Calculated properties

PBE+D3 gives TmAu2 [I4/mmm] a formation energy of -0.90 eV per atom. DFT (PBEsol) gives monoclinic cerium phosphate a formation energy of -2.97 eV per atom. Measurements on CePO4 (P21/c) find a formation enthalpy of -464.6 kcal/mol (monazite). B3LYP gives cubic MgCr2O4 (magnesium chromite) [Fd-3m] a formation energy of -2.72 eV per atom. Experiment gives it a formation enthalpy of -1784.1 kJ/mol, or -2.6415 eV/atom (298 K). vdW-DF3-opt2 gives cotunnite-type strontium hydride [Pnma] a formation energy of -0.65 eV per atom. Experiment gives SrH2 (Pnma) a formation enthalpy of -176 kJ/mol (298 K, calorimetry). HSE06 hybrid DFT predicts that melilite-type Sr2CdGe2OS6 has a formation energy of -1.35 eV per atom. revPBE+D3 gives TmPO4 [I41/amd] a formation energy of -3.02 eV per atom. When it is measured, the formation enthalpy is -1965 kJ/mol (powder, 298.15 K, oxide-melt solution calorimetry). revTPSS gives orthorhombic Ni4B3 [Pnma] a formation energy of -0.34 eV per atom. As measured, it has a formation enthalpy of -179.1 kJ/mol (orthorhombic, 298 K). optB88-vdW gives γ-copper(I) iodide a formation energy of -0.15 eV per atom. Measurements on it find a formation enthalpy of -67.8 kJ/mol (marshite, 298 K). revPBE predicts that NaAsSe2 [Pbca] has a formation energy of -0.53 eV per atom. r2SCANh gives NaCl-type lanthanum phosphide a formation energy of -1.89 eV per atom. When it is measured, the formation enthalpy is -72.2 kcal/mol, or -1.57 eV/atom (NaCl type). rVV10 predicts that hexagonal lanthanum oxysulfide has a formation energy of -3.34 eV per atom. In the lab, it shows a formation enthalpy of -1724 kJ/mol, or -3.573 eV/atom (powder, average of compiled experimental values). RPBE predicts that monoclinic Pb4(BO3)2(SO4) [P2_1/c] has a formation energy of -1.55 eV per atom. DFT-LDA gives orthorhombic holmium cobaltite a formation energy of -2.71 eV per atom. B3LYP gives rock-salt rubidium iodide [Fm-3m] a formation energy of -1.73 eV per atom. Measurements on RbI (Fm-3m) find a formation enthalpy of -333.9 kJ/mol, or -1.73 eV/atom (B1, 298.15 K). DFT-LDA predicts that NiSO4·H2O [C2/c] has a formation energy of -1.41 eV per atom. SCAN gives monoclinic gallium(III) selenide a formation energy of -0.63 eV per atom. As measured, Ga2Se3 (phase not stated) has a formation enthalpy of -406 kJ/mol, or -0.841 eV/atom (298 K, emf cell).